CB4Cl6O (R3m, No. 160) (at 4 GPa) was studied in r²SCAN+D3(BJ), where its volume equals 17.5 Å³ per atom. Experiment gives CB4Cl6O (R3m) at ambient pressure a volume of 22.69 Å³/atom (292 K, diffraction).
Within SCAN, chalcopyrite magnesium silicon arsenide (-4.5% biaxial strain in the (100) plane, other dimensions held) is found to have a median energy of the optical transitions of 4.813 eV, an energy relative to the unstrained cell of 48.51 meV/atom and a mean in-plane stress, positive in tension of -8.074 GPa.
Cu3Ag5 (I4mm, No. 107) was studied in EAM (force field), where its volume equals 15.5 Å³ per atom.
kesterite CZTSe (I-4, No. 82) (+3% shear strain between [100] and [001]) was studied in HSEsol, where its calculated band gap equals 0.65 eV. Experiment gives unstrained Cu2ZnSnSe4 (kesterite, I-4) a band gap of 1.05 eV (direct, at zone centre, diffuse reflectance and transmission).